Computed values

Measurements on PtS (P42/mmc) find a volume of 18.36 Å³/atom (diffraction).
Q: What does r²SCAN give for PtS (platinum(II) sulfide) (R3m, no. 160)?
A: The atomic volume is 17.0 Å3/atom.

Task: estimate the r²SCAN+SOC result for Hf₄N₂PSn (P6̄m2, no. 187).
Answer: theoretical bandgap energy 0.00 eV

Task: estimate the MACE-MPA-0 (machine-learned potential) result for VRuAgZn (F-43m).
Answer: atomic volume 14.5 Å3/atom

Q: What does mBEEF give for BeHg₂Se₅Zn₂ (I4̄m2, no. 119)?
A: The atomic volume is 24.2 Å3/atom.